First-principles data

InS (Pnnm), -1.6% biaxial strain in the (001) plane by r2SCAN -> cell length a 4.641 Å, b 10.48 Å, cell length c 3.986 Å, ρ_calc 5.032 g cm⁻³, mean nearest-neighbour distance 2.505 Å, minimum distance from S to its nearest neighbors 2.505 Å; vs experiment: InS (orthorhombic, Pnnm): a = 4.451, b = 10.65, c = 3.946 Å (single crystal, 275 K, single-crystal X-ray diffraction, on the paper's own axes); unstrained InS (orthorhombic, Pnnm): density 5.2 g/cm³ (298 K)
Ti5VC6 (P-3m1) by PBEsol -> c33 521.8 GPa, c44 209.9 GPa, Hill-averaged Poisson ratio 0.210, polycrystalline longitudinal sound velocity 10.24 km/s, polycrystalline shear wave velocity 6.209 km/s, Debye temperature from elastic constants 958.6 K
Zn2Sn2AsBiSb2 (C2) by HISS -> ΔE_mix vs. C2 Zn2Sn2AsSb3 and C2 Zn2Sn2AsBi3 -1.563 meV per atom
In2O3 (Pbcn) by DD-r2SCANH -> theoretical VBM–CBM gap 3.31 eV; vs experiment: In2O3 (cubic, Ia-3): band gap 2.8 eV
SrH2GeO2BrCl (Cm) by evGW0@r2SCAN -> theoretical lowest direct bandgap 4.966 eV
MnCo4Ga3 (R-3m), -3.6% equibiaxial strain in (0001) by PBEsol -> magnetization M 0.55 μB/atom
Ni6GeSi2 (P-6) by SevenNet-l3i5 (machine-learned potential) (remark: doubtful: it relaxed to a cell whose proportions differ from the given one's by over 8%) -> lowest optical-branch frequency at the BZ center (negative for an imaginary mode) 109.1 cm-1
TiGeP2O (Cc) by PBEsol (remark: doubtful: the gap is so narrow that the bands may be inverted) -> CBM effective mass 0.49 m₀
Li2PtO3 (C2/m) by HSE06 -> theoretical lowest direct bandgap 3.808 eV; vs experiment: band gap 2.3 eV (UV-visible reflectance)
W3Pt6Co2Cu (Cmmm) by r2SCAN -> magnetization M 0.39 μB/atom
TiCuAl5 (P4/mmm) by HSE06 -> bulk modulus K 101 GPa
Hg2Zn3S2Te3 (R3m) by r2SCAN+rVV10 -> theoretical VBM–CBM gap 0.00 eV
LiFe2IO6 (R3) by CAM-B3LYP -> theoretical lowest direct bandgap 6.220 eV, largest local spin magnetic moment μ_spin 4.082 μ_B
BaAgSO (Pmmm) by HSE06 (remark: doubtful: the cell and its end members may not have kept one structure) -> ΔE_mix vs. P4/mmm BaAgO2 and P4/mmm BaAgS2 190.5 meV per atom
Ta4Nb2Mo3W3 (I4/mmm) by MS0 -> electronic density of states near the Fermi level (within about 0.4 eV) 0.693 states/eV per atom, ΔE_mix vs. P4/mmm Ta2NbMo3 and P4/mmm Ta2NbW3 -1.407 meV per atom
YLu3B4 (Cm) by PET-OMAD-S (machine-learned potential) -> atomic volume 16.1 Å3/atom
HfSe2 (R-3m), at 2 GPa by PET-OMAD-S+D3(BJ) (machine-learned potential) -> atomic volume 22.1 Å3/atom
NaYIn2Br6 (R3) by LDA -> atomic volume 31.1 Å3/atom
Mg2LaSi2 (P4/mmm) by LDA -> ΔEf -0.51 eV/atom
Sr2AgCuO4 (C2/m) by PBEsol (remark: without LO-TO splitting) -> ω_max(Γ) 591 cm-1
LiSb3O4Cl2 (Amm2), +2% equibiaxial strain in (100) by AM05 -> atomic volume 17.0 Å3/atom
SrCoSi (P4/nmm) by BEEF-vdW -> theoretical VBM–CBM gap 0.00 eV
Rh4AgLi (Pmmm), strained +2.4% in shear between [010] and [001] by MACE-MPA-0 (machine-learned potential) (remark: without LO-TO splitting) -> ω_max(Γ) 440 cm-1
Rb2LiBi (Cmcm), +2% equibiaxial strain in (001) by PBEsol -> E_strain 2.296 meV per atom, average in-plane stress (σxx + σyy)/2 (tensile > 0) 0.443 GPa
TeSeO4 (Ima2) by HSE06 -> theoretical VBM–CBM gap 4.31 eV
CaZnP (C2/m), +3% strain applied along the [010] axis by PET-MAD-S 1.6+D3(BJ) (machine-learned potential) -> atomic volume 20.9 Å3/atom
AlInGa2N2As2 (Pm), +1.5% equibiaxial strain in (001) by PET-OMat-S (machine-learned potential) -> atomic volume 18.2 Å3/atom
Mo2Ag2Cu (I4mm), +2.4% uniaxial strain along [001] by LDA -> electronic density of states near the Fermi level (within about 0.2 eV) 0.712 states/eV per atom
Bi4As2Se3S (Cm) by PBEsol (remark: without LO-TO splitting) -> ω_max(Γ) 264 cm-1
Zr2SSeTe2 (P3m1) by HSE06+D3(BJ) -> atomic volume 25.3 Å3/atom
TiAl3-type Pd3In (I4/mmm), +1% equibiaxial strain in (110) by HSE06 -> lowest optical-branch frequency at the BZ center (negative for an imaginary mode) 129.3 cm-1
Zr3PdPt2Zn3In3 (Imm2) by r2SCAN+D3(BJ)-ATM (remark: doubtful: it includes the strain energy of another functional's geometry) -> ΔE_mix vs. F-43m ZrPtZnIn and F-43m ZrPdZnIn -1.521 meV per atom